Calculated properties

[PBE] TaWSi4 in C2/m, No. 12, neutral W monovacancy, 36-atom supercell: density of states within about 0.4 eV of the Fermi level = 0.292 states/eV per atom
[PBEsol] ZnCd3O4 in P-43m, No. 215, Mg substitutional on Zn, 1/4 substitution (remark: doubtful: it includes the strain energy of another functional's geometry): substitution energy = -2.42 eV
[PBE] tantalum diarsenide (TaAs2) in C2/m, No. 12, (100) facet, t_film = 16.2 Å (remark: doubtful: it includes the strain energy of another functional's geometry): surface energy = 1.49 J/m2
[PBEsol] Sc3InN4 in R-3m, No. 166, (11-20) facet, t_film = 6.4 Å: ionization energy = 4.02 eV
[LDA] Sc4SnO8 in C2/m, No. 12, neutral O monovacancy (next to 2 Sc and 1 Sn), 26-atom cell, chemical potentials of the pure elements (remark: doubtful: it includes the strain energy of another functional's geometry): formation energy = 4.94 eV
[r2SCAN] Ga3ScAl2N6 in P31m, No. 157, Pb substitutional on Ga, doped with 16.7% lead: net spin moment of the cell = 0.960 μB, largest spin moment on one atom = 0.160 μB
[Tersoff (force field)] zinc-blende SiGe in F-43m: highest zone-centre vibration of the computed cell = 446.5 cm⁻¹, energy of mixing from Ge and Si in the Fd-3m structure = 8.959 meV/atom
[LDA] rock-salt PbTe in Fm-3m: shear modulus (Hill average) = 31.12 GPa, Young's modulus (Hill average) = 77.01 GPa, elastic constant C11 = 138.3 GPa, elastic constant C12 = 4.18 GPa, elastic constant C44 = 17.53 GPa, Poisson's ratio (Hill average) = 0.237; vs experimental value: shear modulus 21.1 GPa (300 K, ultrasonic pulse-echo), Young's modulus 54.1 GPa (rock salt, ultrasonic sound velocity), C11 108 GPa (303.2 K, measured by Houston et al.), C12 8 GPa (cubic), C44 13.44 GPa (303.2 K, measured by Houston et al.), Poisson's ratio 0.26
[PBEsol+D3] GeSiC2 in R3m, No. 160: calculated band gap = 1.33 eV
[PBE] carbon (C), substitutional B atom in a sheet, 1/54 substitution: lattice constant a = 2.473 Å, height between the outermost atoms = 0.000 Å, mean distance from the doped site to its 3 nearest neighbours = 1.489 Å, change in area per atom = 0.560 %
[PBEsol] ZrTiN in Cmmm, No. 65: density of states within about 0.4 eV of the Fermi level = 0.549 states/eV per atom
[r2SCAN] In5GaAs5Sb in P3m1, No. 156, neutral antisite Ga on the In sublattice (site 5 of 5), 48-atom cell, chemical potentials of the pure elements (remark: doubtful: it includes the strain energy of another functional's geometry): formation energy = 0.01 eV
[r2SCAN] MnPt2Ni9 in P2/m, No. 10, neutral Pt monovacancy, 24-atom supercell: density of states within about 0.4 eV of the Fermi level = 0.932 states/eV per atom, spin polarisation near the Fermi level = -62.56 %, net spin moment of the cell = 21.78 μB, largest spin moment on one atom = 3.564 μB
[SCAN] w-BN in P63mc, (11-20) surface, 7.7 Å film (remark: doubtful: it includes the strain energy of another functional's geometry): surface energy = 2.40 J/m2
[PBE] Si2N2O in Cmc21, (110) surface, 14.1 Å film: calculated band gap = 3.96 eV
[PET-OMat-S (machine-learned potential)] PdPt5Ge3 in Amm2, No. 38 (remark: without LO-TO splitting): highest zone-center phonon frequency = 242 cm-1
[HSE06@PBE] zirconium germanate (ZrGeO4) in I41/a, No. 88, (001) facet, t_film = 5.3 Å: electron affinity = 3.24 eV
[r2SCAN] SnSi3 in P3m1: volume = 23.5 Å³/atom
[revPBE+D3(BJ)] 3C-aluminum nitride, (110) facet, t_film = 10.8 Å: ionization energy = 5.39 eV; vs experimental value: AlN (P63mc): ionisation energy 9.5 eV (air-exposed epitaxial film, unchanged after sputter and anneal, synchrotron ARUPS)
[r2SCAN+rVV10] Hf3ZnN in Cmcm, No. 63, neutral Hf monovacancy (14-fold site), 30-atom supercell: density of states within about 0.4 eV of the Fermi level = 0.561 states/eV per atom
[PBEsol] NaSnN in P63mc: volume = 17.3 Å³/atom; vs experimental value: volume 17.44 Å³/atom (220 K, diffraction)
[LDA] HfSnO4 in P21/c, No. 14, (001) facet, t_film = 5.3 Å: electron affinity = 4.81 eV
[r2SCAN] Al7P2As5 in R3m, No. 160, S substitutional on As (site 4 of 5), 1/15 substitution (remark: doubtful): calculated widest gap near the Fermi level = 1.562 eV
[r2SCAN] EuIn2Bi2 in P-3m1, No. 164, (10-10) facet, t_film = 13.9 Å (remark: doubtful): density of states within about 0.2 eV of the Fermi level = 0.460 states/eV per atom, spin polarisation near the Fermi level = 42.90 %
[PET-OMAD-S+D3(BJ) (machine-learned potential)] Cd5SSe2Te2 in R3m, No. 160: bulk modulus = 52 GPa
[PBE] In2BrI in Amm2, No. 38, Cl substitutional on Br, 1/6 substitution: lattice constant a = 4.824 Å, lattice constant b = 4.783 Å, lattice constant c = 12.75 Å, mean distance from the doped site to its nearest neighbour = 2.827 Å, change in volume per atom = -0.422 %
[PBE] AuTl2 in I4/mcm, No. 140, (101) facet, t_film = 11.1 Å: density of states within about 0.2 eV of the Fermi level = 0.360 states/eV per atom
[PBEsol] Zn2SSe in P63mc, No. 186, (10-10) facet, t_film = 16.8 Å: calculated band gap = 1.50 eV
[MACE-MPA-0 (machine-learned potential)] SiSn in R3m, No. 160, Sb substitutional on Sn (next to 4 Sn), 1/16 substitution: substitution energy = 0.03 eV
[PBE] In3Ga2As5 in I-4m2, No. 119, (100) facet, t_film = 4.3 Å: surface energy = 0.38 J/m2
[PBEsol] Li2Ga2AlGe in P1, No. 1, Pb substitutional on Ga (site 3 of 4), 1/8 substitution: lattice constant a = 4.258 Å, lattice constant b = 7.457 Å, lattice constant c = 8.067 Å, mean distance from the doped site to its 7 nearest neighbours = 2.862 Å, change in volume per atom = 3.619 %
[HSE06@PBE] GaAl3B2N6 in Cm, No. 8, neutral antisite Ga on the B sublattice (site 1 of 2), 36-atom supercell: calculated widest gap near the Fermi level = 5.270 eV, calculated gap between filled and empty levels = 5.270 eV